When Ag3Sn (Pmmn) is measured, the volume is 18.49 Å³/atom (diffraction). Calculations on intermetallic Ag3Sn (I4/mmm, no. 139) with r2SCAN yield a volume of 18.9 Å³/atom.
Calculations on BaB2Se4 (Cccm, no. 66) with r²SCAN+rVV10 yield a volume of 24.3 Å³/atom.